Computed values

Crystal	Symmetry	Case	Theory	Bulk modulus K [GPa]	measured
Tm$_{3}$CuGeS$_{7}$	#173	no spin	r2SCAN	69	-
3R-AgRhO$_{2}$	-	-	r2SCAN	164	-
TbMo6As2S6	R-3	-	r2SCAN	86	-
KTmPb$_{2}$	#123	no spin	r2SCAN	33	-
CaGa$_{2}$N$_{2}$	#194	-	r2SCAN	135	-
SrZr$_{3}$N$_{4}$	#166	-	r2SCAN	205	-
NiFeF$_{6}$	#2	-	r²SCAN+U	39	-
RbOCN (rubidium cyanate)	#8	-	r²SCAN+rVV10	20	-
HoTaO4	P2/c	-	r2SCAN	164	-
RbTlBaCr$_{2}$O$_{8}$	#160	-	r²SCAN+rVV10	46	-
CaSn	#123	-	r2SCAN	44	-
DyOsB$_{2}$	#62	-	r2SCAN	219	-
MoAlB MAB phase	-	-	r2SCAN	225	bulk modulus 232.9 GPa (layered orthorhombic MoAlB, ceramic, 300 K, resonant ultrasound spectroscopy)
B2DyIr3	P6/mmm	-	r2SCAN	266	-
NaTi$_{3}$N$_{4}$	#47	-	r2SCAN	236	-
CdHfO$_{3}$ (cadmium hafnate)	#161	-	r2SCAN	187	-